Calculated properties

- B3PAsSb (space group P3m1, #156), -2.25% equibiaxial strain in (0001), other strain components zero: LDA calculated minimum direct energy gap 1.800 eV
- LaK2RbCl6 (space group R3, #146): r2SCANh calculated minimum direct energy gap 6.728 eV
- wurtzite BN, +1% equibiaxial strain in (11-20), other strain components zero: PBEsol calculated minimum direct energy gap 8.083 eV [measured: BN (hexagonal (layered), P63/mmc): smallest direct gap 6.42 eV (film, 300 K, photocurrent excitation spectroscopy)]
- Pt2Rb3KH4 (space group P-4m2, #115): HSE06 calculated minimum direct energy gap 2.803 eV
- PbZrBa2O6 (space group Fm-3m, #225), under uniaxial strain of +0.5% in the [111] direction: HSE06 calculated minimum direct energy gap 3.867 eV
- MoNa3O3F3 (space group R3, #146): r2SCAN0 calculated minimum direct energy gap 6.782 eV
- ordered Hf0.5Zr0.5S2 (space group P2/m, #10), -2.4% equibiaxial strain in (001), other strain components zero: HSE06+D3(BJ) calculated minimum direct energy gap 1.658 eV
- ordered CdS0.25Se0.75 (space group R3m, #160), +2% equibiaxial strain in (0001), other strain components zero: HSE06 calculated minimum direct energy gap 1.461 eV, strain energy per atom 8.107 meV per atom, mean in-plane stress (negative in compression) 2.216 GPa
- B3 MgSe, (001) biaxial strain, ε = -1.5%: HSE06 calculated minimum direct energy gap 3.630 eV [measured: unstrained MgSe (zinc blende, F-43m): band gap 4.05 eV (300 K)]
- Mg6S5Te (space group Cm, #8): vdW-DF2 calculated minimum direct energy gap 1.770 eV
- Sn2HfS6 (space group R-3, #148), at 2 GPa: rVV10 calculated minimum direct energy gap 0.596 eV
- ZrHf2SSe5 (space group Cm, #8), +2% equibiaxial strain in (001), other strain components zero: vdW-DF3-opt1 calculated minimum direct energy gap 1.345 eV